Simulation summary

* NdAlO3 (Cmcm): HSE06 (remark: 4f levels left out) computed electronic band gap 5.83 eV
* RbCuHfS3 (Cmcm, orthorhombic): DD-r²SCANH with spin-orbit coupling computed electronic band gap 1.95 eV; vs expt.: band gap 1.7 eV (powder, diffuse reflectance)
* Ca2Pd2Sb (Immm, orthorhombic): PBEsol computed electronic band gap 0.00 eV
* Ba2HgWO6 (I4/m, tetragonal): HSE06 computed electronic band gap 3.38 eV
* Cu15IrB16Se16S16 (P1, triclinic): r²SCANh computed electronic band gap 1.31 eV
* Ba2MoO3F4 (Cc, monoclinic): r2SCAN computed electronic band gap 3.64 eV
* lithium oxychloride (Pm-3m, cubic): HSE06 computed electronic band gap 6.43 eV
* Rb4SrO2(O2) (Cccm, orthorhombic): HSE06 computed electronic band gap 3.11 eV
* MgBe10C4N2 (R-3m, rhombohedral): HSE06 computed electronic band gap 2.39 eV
* BaAgTeF (P4/mmm, tetragonal): G0W0 with spin-orbit coupling computed electronic band gap 1.73 eV
* LiLa2AgTe4 (P-4, tetragonal): HSE06 computed electronic band gap 1.77 eV
* lithium thiogallate (I-42d, tetragonal): r2SCAN computed electronic band gap 3.63 eV; vs expt.: LiGaS2 (orthorhombic Pna21): band gap 4.15 eV (single crystal, optical absorption)
* germanium monosulfide (P2_13, cubic): HSE06 computed electronic band gap 2.52 eV; vs expt.: GeS (orthorhombic, Pnma): band gap 1.65 eV (direct)
* Mg2MnTiN4 (P2/m, monoclinic): PBEsol computed electronic band gap 0.50 eV
* RhIn3 (P42/mnm): r2SCAN computed electronic band gap 0.00 eV
* K8Sr8BiV7O32 (P1, triclinic): r2SCAN computed electronic band gap 2.76 eV
* CsTa14Si14N35 (P3, trigonal): r2SCAN computed electronic band gap 0.00 eV
* post-aragonite SrCO3 (Pmmn): HSE06 computed electronic band gap 6.59 eV
* Zr4O (P6_3/mmc, hexagonal): r2SCAN computed electronic band gap 0.00 eV
* Th3Mn (Cmcm, orthorhombic): r2SCAN computed electronic band gap 0.00 eV
* 2H-molybdenum sulfide selenide (P6_3mc, hexagonal): HSE06 computed electronic band gap 1.36 eV; vs expt.: MoSeS (P3m1): optical gap 1.68 eV (film, 1 layer, photoluminescence)
* alpha-quartz germania (P3_221, trigonal): HSE06 computed electronic band gap 5.46 eV; vs expt.: band gap 6.6 eV (hexagonal, quartz type)
* calcium dialuminate (C2/c, monoclinic): HSE06 computed electronic band gap 5.87 eV
* indium monosulfide (P-6m2, hexagonal): DD-r²SCANH with spin-orbit coupling computed electronic band gap 1.90 eV; vs expt.: InS (Pnnm): band gap 1.9 eV (single crystal, 300 K, optical measurements)
* Pb7PtTi16O40 (Amm2, orthorhombic): r²SCANh computed electronic band gap 3.04 eV
* tetragonal LiMnO2 (I41/amd): HSE06 computed electronic band gap 3.56 eV
* Zr6AgAu2 (Fmmm): r2SCAN computed electronic band gap 0.00 eV
* arsenolite (tetraarsenic hexoxide): HSE06 computed electronic band gap 5.40 eV; vs expt.: band gap 4.0 eV (senarmontite type)
* Li3Mg2Be2Al3S10 (I-42d, tetragonal): HSE06 computed electronic band gap 4.41 eV
* Mg14Cd6Zn14SnSe35 (Cm, monoclinic): HSEsol computed electronic band gap 1.41 eV
* NaLiSn2N2 (Pm, monoclinic): HSE06 computed electronic band gap 1.62 eV
* RbBaTa2Nb3O9 (P4mm, tetragonal): r2SCAN computed electronic band gap 0.00 eV